{"compound": "Zr3TiN4", "space_group": "Cmmm", "method": "r2SCAN meta-GGA", "volume [Å³/atom]": 11}
{"compound": "PbBi2TeSe3", "space_group": "P21/m", "method": "r2SCAN+rVV10", "volume [Å³/atom]": 32}
{"compound": "calcium mercury selenide (CaHg3Se4)", "space_group": "No. 215", "method": "r2SCAN+rVV10", "volume [Å³/atom]": 30}
{"compound": "copper mercury tin telluride (Cu2HgSnTe4)", "space_group": "No. 121", "method": "r2SCAN meta-GGA", "volume [Å³/atom]": 30}
{"compound": "Pd2Si (dipalladium silicide)", "space_group": "No. 189", "method": "r2SCAN meta-GGA", "volume [Å³/atom]": 14, "experiment": "volume 13.94 Å³/atom (diffraction)"}
{"compound": "AsIO5", "space_group": "Cc", "method": "r2SCAN meta-GGA", "volume [Å³/atom]": 15}
{"compound": "titanium nickel phosphide (TiNi4P2)", "space_group": "No. 136", "method": "r2SCAN meta-GGA", "volume [Å³/atom]": 12}
{"compound": "AgMn6P7O24", "space_group": "No. 11", "method": "r2SCAN+U", "volume [Å³/atom]": 12, "experiment": "volume 12.21 Å³/atom (diffraction)"}